DFT results

compound & space group & experiment & method & atomic volume [A^3/atom] \\
\hline
Sn2As & P-3m1, No. 164 & - & r2SCAN+rVV10 & 25.4 \\
K2ScTcO6 & Fm-3m & - & r2SCAN & 12.7 \\
monoclinic SnCsCl3 & - & volume 34.30 Å³/atom (diffraction) & r2SCAN+rVV10 & 33.1 \\
Ta2NiTe5 & Cmcm, No. 63 & - & r2SCAN+rVV10 & 26.9 \\
Cd2As3I & C2/c, No. 15 & volume 26.35 Å³/atom (diffraction) & r2SCAN+rVV10 & 26.6 \\
Pt4IrCeSi & P4/mmm, No. 123 & - & r2SCAN & 16.6 \\
ReLiO4 & P2/c, No. 13 & ReLiO4 (P-1): volume 14.47 Å³/atom (diffraction) & r2SCAN & 11.0 \\
NiCo3Ca2B4 & C222, No. 21 & - & r2SCAN & 12.3 \\
gamma-Be2BO3F & - & Be2BO3F (C2/c): volume 10.13 Å³/atom (diffraction) & r2SCAN & 10.1 \\
Hg4SbTe3 & P-43m, No. 215 & - & r2SCAN+rVV10 & 34.3 \\
zinc-blende BeO & - & BeO (P63mc): volume 6.90 Å³/atom (diffraction) & HSE06 & 6.8 \\
InYBaTe3 & C2/m, No. 12 & - & PBE & 37.1 \\